Simulation summary

crystal; symmetry; system; functional; remark; result; experiment
hexagonal BS; #194; -; r²SCAN+rVV10; -; "mass per unit volume 3.286 g cm⁻³; mean nearest-neighbour distance 2.216 angstrom; unit-cell parameter a 3.040 angstrom; c lattice constant 5.413 angstrom; shortest interatomic distance involving B 2.216 angstrom"; -
cubic Ni4IrW; #216; under biaxial strain of -1.5% in the (001) plane; GGA-PBEsol; -; mean atomic volume 11.3 Å³ per atom; -
cubic ordered W0.25Mo0.75; #225; under 5 GPa pressure; LDA; -; mean atomic volume 14.9 Å³ per atom; -
rhombohedral CdNa4As2; #166; under biaxial strain of +1.2% in the (0001) plane; optB88-vdW; doubtful: the differences between the cells may be largely numerical noise or rounding; electron effective mass 0.14 m_0; -
hexagonal GaRuU; #189; uniaxial strain ∥ [0001]: +2.25%, transverse dimensions constant; GGA-PBEsol; -; "mean nearest-neighbour distance 2.686 angstrom; minimum first-shell distance around Ga 2.607 angstrom; longest Ga bond length in the first coordination shell 3.222 angstrom"; -
orthorhombic ordered Sc0.25Ga0.5Al0.25N; #25; -; GGA-PBEsol; -; total (electronic + ionic) dielectric constant 11.0; -
Cd5MnPt6; Immm; -; GGA-PBEsol; -; "polycrystalline longitudinal sound velocity 4.056 km s⁻¹; speed of sound (shear waves, polycrystal) 1.970 km s⁻¹; Debye temperature from elastic constants 260.1 K"; -
monoclinic Ta2O5; #12; +0.8% [001] uniaxial strain; HSE; -; "calculated minimum direct energy gap 4.900 eV; harmonic average of the effective mass of holes over crystal directions 1.252 m_0; E_strained − E_unstrained -0.052 meV per atom; σ (uniaxial, tension positive) 0.087 GPa"; unstrained Ta2O5 (Amm2): band gap = 4.0 eV (powder, diffuse reflectance)